{"compound": "Gd3CuO6", "space_group": "P-1", "system": "(110) face", "method": "DFT (r2SCAN)", "surface energy [J/m2]": 1.07}
{"compound": "EuPb2Bi", "space_group": "P4/mmm", "method": "r²SCAN+rVV10", "volume [Å³/atom]": 29.9}
{"compound": "SmInO3", "space_group": "Pnma", "method": "hybrid DFT (HSE06)", "remark": "4f levels left out", "calculated least direct gap [eV]": 4.25, "calculated band gap with spin-orbit coupling [eV]": 4.25, "observed": "band gap 4.12 eV (orthorhombic perovskite, ceramic, diffuse reflectance spectroscopy), optical gap 4.12 eV (powder, diffuse reflectance)"}
{"compound": "YRu2Si2", "space_group": "I4/mmm", "method": "r²SCAN with the RPA's correction", "mean energy of a set of vacancies with the RPA's correction [eV]": 3.15}
{"compound": "CuGa2O2(AsO4)", "space_group": "C2/c", "system": "(021) face", "method": "DFT (r2SCAN)", "surface energy [J/m2]": 0.56}
{"compound": "Be2PCl", "space_group": "Pna21", "method": "hybrid DFT (HSE06)", "calculated least direct gap [eV]": 4.43, "density [g/cm³]": 1.87, "energy above competing phases [meV/atom]": 140}
{"compound": "Cs3Y2I9", "space_group": "R-3c", "method": "hybrid DFT (HSE06)", "calculated least direct gap [eV]": 3.91}
{"compound": "HgS", "space_group": "Pm-3n", "method": "hybrid DFT (HSE06)", "calculated least direct gap [eV]": 0.65, "calculated band gap with spin-orbit coupling [eV]": 0.62, "observed": "HgS (P3121): band gap 2.0 eV (red form); HgS (P3221): band gap 2.27 eV (roughly, an optical gap, at an unstated temperature)"}
{"compound": "LiLa3SnTe3", "space_group": "P21/m", "method": "r²SCAN+rVV10", "shear modulus [GPa]": 20, "Young's modulus [GPa]": 51}
{"compound": "KTlBa5Nb8O26", "space_group": "C2/m", "method": "DFT (r2SCAN)", "magnetic moment [μB/atom]": 0.00}
{"compound": "Ni8Cu3In4Sn4", "space_group": "Amm2", "method": "DFT (r2SCAN)", "density [g/cm³]": 8.85, "energy above competing phases [meV/atom]": 96, "cohesive energy [eV/atom]": 3.87, "states at Fermi level [per eV per atom]": 0.49}
{"compound": "B2 FeCo", "space_group": "Pm-3m", "system": "(110) face", "method": "r²SCAN+rVV10", "surface energy [J/m2]": 2.99}
{"compound": "CuCrHfS4", "space_group": "Imma", "method": "DFT (r2SCAN)", "density [g/cm³]": 5.37, "energy above competing phases [meV/atom]": -24, "cohesive energy [eV/atom]": 4.91}
{"compound": "Li17Zn15N16", "space_group": "Cmm2", "method": "DFT (r2SCAN)", "shear modulus [GPa]": 87, "Young's modulus [GPa]": 211}
{"compound": "Cs2AgScI6", "space_group": "I4/m", "system": "hydrogen interstitial defect (H_i)", "method": "the study of a defect (r²SCAN, against HSE06's band edges)", "defect's formation energy in mid-gap, under the growth that favours it [eV]": 1.93}
{"compound": "HfO2", "space_group": "Pbca", "system": "(210) face", "method": "DFT (r2SCAN)", "ionization potential [eV]": 7.15}